With PET-OMat-S (machine-learned potential), we obtain for TlNaCu2Se2 (P-3m1, No. 164) a formation enthalpy of -0.44 eV atom⁻¹.
With r2SCAN meta-GGA, we obtain for LaTaO4 (P2/c, No. 13) an elastic Debye temperature θD of 398.7 K.
With WC, we obtain for SrNbNO2 (P4mm, No. 99) ([100]–[001] shear strain: +1.5%) a calculated energy gap of 1.52 eV. As measured, unstrained SrNbNO2 (alloy, I4/mcm) has a band gap of 1.9 eV (optical absorption edge).
Calculations on HfNi2Cu (I-4m2, No. 119) with DFT (PBEsol) yield a resistivity–mean free path product in the basal plane of 12.43 10⁻¹⁶ Ω m², a (ρλ)_c of 25.98 10⁻¹⁶ Ω m², a Poisson's ratio (Hill) of 0.320, an isotropic aggregate VP of 4.963 km s⁻¹, a polycrystalline shear wave velocity of 2.553 km s⁻¹ and an elastic Debye temperature θD of 363.5 K.